Computed values

Calculations on TaNb<sub>3</sub>W<sub>4</sub>Mo<sub>4</sub> (Cm) ([100] axis strained uniaxially by +1.5%) with DFT-r2SCAN (remark: doubtful: the k-mesh, or the interpolation on it, may be too coarse) yield a density of states within about 0.4 eV of the Fermi energy of 0.539 states/eV per atom. With DFT-PBEsol, we obtain for LaLuIn<sub>2</sub>O<sub>6</sub> (R32) a density ρ of 7.907 g/cc, a mean NN distance of 2.148 Å, a lattice parameter a of 5.793 Å, a c-axis length of 13.86 Å and a mean distance between the lutetium site and the 3 closest atoms of 2.135 Å. Calculations on Sn4ZnSe5 (I4/mmm) (at 1 GPa) with DFT-r2SCAN yield a density of states within about 0.2 eV of the Fermi energy of 0.063 states/eV per atom. Calculations on LaB<sub>6</sub> (Pm-3m) with optB88-vdW yield a cell volume per atom of 10.3 Å³/atom. Experimentally, LaB6 (Pm-3m) has a volume of 10.26 Å³/atom (diffraction). Calculations on fcc Pt with LAK yield a compression modulus of 208 GPa. Measurements on it find a bulk modulus of 278.3 GPa (298 K, isothermal). Calculations on a freestanding sheet of GeBi<sub>2</sub>Te<sub>4</sub> (uniaxial strain ε<sub>xx</sub> = +2%, x ∥ shortest lattice vector) with WC yield a calculated minimum direct band gap of 0.463 eV. With DFT-PBE, we obtain for W<sub>2</sub>SnMoSe<sub>4</sub>Te<sub>4</sub> (Cm) a density of states within about 0.4 eV of the Fermi energy of 0.238 states/eV per atom. Calculations on zinc-blende ScN (at a pressure of 4.5 GPa) with DFT-PBEsol yield a calculated minimum direct band gap of 2.340 eV. Experiment gives ScN (rock-salt, Fm-3m) at ambient pressure a smallest direct gap of 2.1 eV. Calculations on Li<sub>4</sub>NiPdAs<sub>4</sub> (C2/m) with DFT (LDA) yield a density of states within about 0.2 eV of the Fermi energy of 0.204 states/eV per atom. With DFT-PBEsol, we obtain for ilmenite CdTiO<sub>3</sub> (-2% isotropic strain within the (0001) plane) a calculated bandgap energy of 2.91 eV. As measured, CdTiO3 (R-3) has a band gap of 3.98 eV (film, 125.07 nm, UV-Vis transmission). Calculations on Y2AlP3 (P-6m2) with PET-OMAD-S (machine-learned potential) (remark: without LO-TO splitting) yield a highest optical phonon frequency at Γ of 344 cm^-1. With PBEsol+U, we obtain for Li<sub>2</sub>Cu<sub>2</sub>TeO<sub>6</sub> (C2/m) a magnetic moment of 0.00 μB/atom. With DFT-PBE, we obtain for CsRbFe<sub>4</sub>As<sub>4</sub> (C2/m) (non-spin-polarized) (remark: doubtful: it includes the strain energy of another functional's geometry) an energy relative to the ferromagnetically initialized state of 50.24 meV per Fe atom. With rev-vdW-DF2, we obtain for Pb<sub>2</sub>Zn<sub>2</sub>S<sub>3</sub>Se (P3m1) (remark: doubtful: it includes the strain energy of another functional's geometry) an E<sub>form</sub> of -0.59 eV atom⁻¹. Calculations on Ba2ScGaO4F2 (I4/mmm) (+1% biaxial strain in the (110) plane, other dimensions held) with MACE-MPA-0 (machine-learned potential) yield a strain energy of 1.878 meV atom⁻¹ and an average in-plane stress (tensile positive) of 2.064 GPa. Calculations on AuCu2Sn3 (P-3m1) with DFT-PBEsol yield an E<sub>form</sub> of -0.14 eV atom⁻¹. Calculations on TaNb2CN2 (P-6m2) with PET-OMAD-S (machine-learned potential) yield a compression modulus of 290 GPa. Calculations on HfZr3O8 (Amm2) (-1% biaxial strain in the (001) plane) with DFT-r2SCAN yield a strain energy of 4.504 meV atom⁻¹ and an average in-plane stress (tensile positive) of -6.125 GPa. Calculations on a sheet of ScInSe2Te with DFT-HSE06 (remark: doubtful) yield a CBM depth below vacuum of 5.21 eV. Calculations on cubic perovskite SrMoO<sub>3</sub> with PBEsol+U (remark: without LO-TO splitting) yield a highest optical phonon frequency at Γ of 655 cm^-1. Calculations on 4H-GaSe ([11-20] axis strained uniaxially by +1%) with r2SCAN+D3(BJ) (remark: doubtful) yield a c-axis length of 32.03 Å. Experiment gives unstrained GaSe (δ, P63mc) a = 3.755, c = 31.99 Å (single crystal, X-ray diffraction). With MACE-MPA-0 (machine-learned potential), we obtain for Ti<sub>6</sub>IrAg (Pm-3) (remark: without LO-TO splitting) a highest optical phonon frequency at Γ of 255 cm^-1. Calculations on HfMoS<sub>3</sub>Te (P3m1) with rev-vdW-DF2 yield a density of states within about 0.2 eV of the Fermi energy of 0.531 states/eV per atom. With DFT (LDA), we obtain for Zr<sub>3</sub>NbO<sub>8</sub> (Pmmm) (remark: doubtful) a density of states within about 0.4 eV of the Fermi energy of 0.327 states/eV per atom. With PBE+D3(BJ), we obtain for 1T-VS<sub>2</sub> (lattice fixed to that of VSe<sub>2</sub>) a density of states within about 0.2 eV of the Fermi energy of 0.499 states/eV per atom, a mean Fermi velocity ⟨v<sub>F</sub>⟩ of 2.556 10⁵ m/s, a spin polarisation in the vicinity of the Fermi level of 8.46 %, a highest spin magnetic moment among all atomic sites of 0.781 Bohr magnetons, an orientationally averaged unscreened plasma frequency of 2.321 eV and an intraband plasma energy for polarisation parallel to the basal plane of 2.768 eV. With DFT-PBE, we obtain for Sc4CdAs4S (R3m) a hole eff. mass (directional harmonic avg.) of 2.152 m0. Calculations on HfZrWMo<sub>3</sub> (R3m) (+3% isotropic strain within the (0001) plane) with DFT-PBEsol yield a strain perpendicular to the (0001) plane of -2.915 %. Calculations on Cd<sub>3</sub>STe<sub>2</sub> (I-4m2) (+1% isotropic strain within the (100) plane) with DFT-PBE yield a strain energy of 1.195 meV atom⁻¹ and an average in-plane stress (tensile positive) of 0.671 GPa. With optB88-vdW, we obtain for L12 NbRu<sub>3</sub> (at a pressure of 7.5 GPa) a cell volume per atom of 14.5 Å³/atom. With PBE+SOC, we obtain for Si3C2Ge (P3m1) a density of states within about 0.2 eV of the Fermi energy of 0.245 states/eV per atom. With DFT-PBEsol, we obtain for HfGeSi2O8 (Pmmm) (+3.6% uniaxial strain along [100]) a calculated minimum direct band gap of 1.528 eV. With DFT-r2SCAN, we obtain for NbW<sub>3</sub>Se<sub>8</sub> (Pm) a density of states within about 0.4 eV of the Fermi energy of 0.334 states/eV per atom.